{"compound": "Sr2ZnPBi", "space_group": "Cmc21", "system": "P = 4 GPa", "method": "r2SCAN", "mean atomic volume [Å^3/atom]": 27}
{"compound": "Ir5Al", "space_group": "P4/mmm", "method": "LDA", "density of states within about 0.2 eV of the Fermi energy [states/eV per atom]": 1.155}
{"compound": "ZrO2", "space_group": "R-3m", "method": "rev-vdW-DF2", "mean atomic volume [Å^3/atom]": 13, "observed": "ZrO2 (P21/c): volume = 11.88 Å³/atom (diffraction)"}
{"compound": "Ba2HfO4", "space_group": "I4/mmm", "system": "P = 15 GPa", "method": "PBEsol", "speed of sound (shear waves, polycrystal) [km s⁻¹]": 2.841, "Debye temperature ΘD from the average sound velocity [K]": 385.6}
{"compound": "Cd4MnPd5", "space_group": "P4/mmm", "system": "spins alternating (110) planes", "method": "PBEsol", "mass density [g/cm³]": 10.77, "mean NN distance [Å]": 2.758}
{"compound": "Au2Al2SeS3", "space_group": "C2", "method": "AK13", "directionally averaged hole effective mass (harmonic mean) [mₑ]": 0.807}
{"compound": "Ti4AuC2As", "space_group": "P-6m2", "method": "PET-OMat-S (machine-learned potential)", "G_Hill [GPa]": 68.37, "E_VRH [GPa]": 179.2, "second-order elastic constant C11 [GPa]": 236.3, "second-order elastic constant C12 [GPa]": 102.5, "second-order elastic constant C13 [GPa]": 119.6, "second-order elastic constant C33 [GPa]": 266.3}
{"compound": "Mg2PSb3", "space_group": "Cmc21", "method": "GAM", "remark": "without LO-TO splitting", "top zone-centre optical mode [1/cm]": 308}
{"compound": "MgPt2Ni", "space_group": "P4/mmm", "system": "↑↓↑↓ spin stacking of (001) planes", "method": "PBEsol", "density of states within about 0.4 eV of the Fermi energy [states/eV per atom]": 0.942, "spin polarization around the Fermi energy [%]": -13.13, "energy with respect to the ferromagnetically initialized state [meV per Ni atom]": 0.00}
{"compound": "Pt7Al", "space_group": "Fm-3m", "system": "P = 2 GPa", "method": "MEAM (force field)", "mean atomic volume [Å^3/atom]": 15}
{"compound": "Al3SbO7", "space_group": "R3m", "method": "MACE-MPA-0 (machine-learned potential)", "mean atomic volume [Å^3/atom]": 12}
{"compound": "Y2Zr2Se7", "space_group": "C2/m", "method": "MACE-MPA-0 (machine-learned potential)", "bulk modulus [GPa]": 32}